| compound | space group | case | method | result | experiment |
|---|---|---|---|---|---|
| In<sub>5</sub>P<sub>4</sub>Sb | Imm2 | - | r²SCAN | heat of formation -0.3 eV/atom | - |
| Co<sub>7</sub>Ge | Fm-3m | - | PBEsol+DMFT | maximum dynamically screened moment of a d shell in the paramagnetic state 0.838 Bohr magnetons; highest instantaneous on-site magnetic moment of the d electrons 1.656 Bohr magnetons; ratio of the quasiparticle effective mass to the band mass 2.126 | - |
| wurtzite SeZn | P6<sub>3</sub>mc | -1% biaxial strain in the (11-20) plane | Stillinger-Weber (force field) | volume 23 Å³/atom | unstrained SeZn (P63mc): volume 22.39 Å³/atom (diffraction) |
| BaCaAs2 | P-6m2 | +2% uniaxial strain along [1-100] | SG4 | lowest q = 0 optical phonon frequency ν<sub>opt</sub> (minus sign if imaginary) 90.20 1/cm | - |
| AsGeK | R3m | - | SG4 | C13 15.22 GPa; C33 61.57 GPa; C44 19.93 GPa; isotropic Poisson ratio (VRH) 0.228; aggregate compressional wave velocity V<sub>P</sub> 4.123 km s⁻¹; polycrystalline shear wave velocity 2.449 km s⁻¹ | - |
| AlCu<sub>2</sub>V | Fm-3m | - | GGA-PBEsol | heat of formation 0.0 eV/atom | - |
| Ag2PdPt5 | Amm2 | - | HSE | average DOS within approximately ±0.4 eV of the Fermi level 0.699 states/eV per atom; maximum zone-centre vibrational frequency of the computational cell 207.9 1/cm; excess enthalpy over a mechanical mixture of Amm2 Ag<sub>3</sub>Pt<sub>5</sub> and Amm2 Pd<sub>3</sub>Pt<sub>5</sub> -8.488 meV/atom | - |
| AlGa<sub>3</sub>In<sub>4</sub>P<sub>8</sub> | P-4m2 | - | AK13 | calculated lowest direct band-gap energy E<sub>dir</sub> 2.134 eV | - |